DFT (PBEsol) run on O3-NaTiS2 in R-3m, neutral Na interstitial, 28-atom cell, from the pure elements finished: energy of formation = 1.88 eV
HSEsol run on CaMg₅Cu₂(010) surface in Immm, 12.3 Å thick (remark: doubtful: it includes the strain energy of another functional's geometry) finished: γ_surf = 0.84 J m-2
PET-MAD-S 1.6 (machine-learned potential) run on Ag₂SnSeTe₂ in Cmc2₁ finished: bulk modulus = 42 GPa
DFT-LDA run on MgCdS₂ in P3m1, Mn at the Cd position (site 2 of 3), 1/9 substitution (remark: doubtful: it includes the strain energy of another functional's geometry) finished: substitution energy E_sub = 0.22 eV
rMS-RPBEl run on Sn₂BiTaO₆ in R3, Sb at the Sn position (site 2 of 2), 1/8 substitution finished: theoretical largest spacing between adjacent energy levels near the Fermi level = 2.097 eV, theoretical gap between the highest occupied and lowest unoccupied levels = 0.000 eV
r2SCAN+rVV10 run on MnPd₁₀(100) surface in C2/m, 13.4 Å thick (remark: doubtful: it includes the strain energy of another functional's geometry) finished: γ_surf = 2.16 J m-2
DFT (PBEsol) run on Rb₂MnCl₅Br in I4mm finished: maximum spin magnetic moment on a single atom = 2.863 Bohr magnetons
HSE06 hybrid DFT run on SrZnO₂ in Pnma finished: theoretical band gap = 3.85 eV [measured: SrZnO2 (Pnma): band gap 3.95 eV (nanostructure, optical absorption edge)]
DFT (PBEsol) run on KCaBr₃(10-11) surface in R-3, 12.5 Å thick finished: ionization energy = 6.18 eV
r2SCAN+SOC run on Zr₃Ta₃Al₂C₄ in P3m1, Sn at the Al position (next to 6 Al, 3 Ta and 3 Zr), 1/6 substitution finished: substitution energy E_sub = -0.18 eV
PET-MAD-S 1.6 (machine-learned potential) run on Pb4Sn3S4Se3 in Cm, P substituting for Se (site 1 of 3), 1 in 9 finished: substitution energy E_sub = 1.11 eV
HSE06 hybrid DFT run on AsP, sheet finished: theoretical largest spacing between adjacent energy levels near the Fermi level = 2.570 eV, theoretical gap between the highest occupied and lowest unoccupied levels = 2.570 eV
MS-B86bl run on RuAl₅ in I4/mcm, neutral Al monovacancy (2-fold site), 24-site supercell, μ_Ru at the Ru-rich limit finished: energy of formation = 1.81 eV
r2SCAN+rVV10 run on Rb₅CoTeO₂ in P4/mmm, Ca at the Rb position (10-fold site), 1/20 substitution (remark: doubtful: the moment doesn't fit the electron count, so bands are partly filled on this k-mesh) finished: net μ_spin per cell = 8.5 Bohr magnetons, maximum spin magnetic moment on a single atom = 1.776 Bohr magnetons
HSE06 hybrid DFT run on double perovskite Ba₂TmNbO₆ finished: spin polarization near the Fermi level = -100 %, maximum spin magnetic moment on a single atom = 1.942 Bohr magnetons
r2SCAN meta-GGA run on PdGa3Sn in P21/m, (010) surface, 3.9 Å film finished: WF = 4.32 eV
r2SCAN meta-GGA run on La2FeAlC in P4/mmm finished: bulk modulus = 57 GPa
HSE06 hybrid DFT run on Rh₃NiZn₄ in P4/mmm, Ga at the Zn position (14-fold site), with 25% gallium finished: DOS within ~0.4 eV of EF = 0.274 states/eV per atom
HSE06 hybrid DFT run on RaI₄(100) surface in P-1, 17.4 Å thick finished: theoretical Eg (direct) = 2.514 eV
DFT (PBEsol) run on In₂PAs(010) surface in Pmc2₁, 14.6 Å thick finished: ionization energy = 4.88 eV
SevenNet-0 (machine-learned potential) run on HfTi₅In₆ in Immm, neutral In monovacancy (next to 2 Hf, 4 In and 6 Ti), 36-atom host supercell, chemical potentials taken from the elemental phases finished: energy of formation = 1.79 eV
PBEsol+D3(BJ) run on KRbCa₂As₂ in P4mm finished: reciprocal of the direction-averaged inverse hole effective mass = 0.847 mₑ
MACE-MPA-0+D3(BJ) (machine-learned potential) run on ZrTeSe₄ in C2/m, 2D sheet, 1 layer thick finished: cleavage energy Ecl = 0.42 J m-2
MACE-MPA-0 (machine-learned potential) run on Nb₂VCr in Cmmm finished: cell volume per atom = 15.4 Å³/atom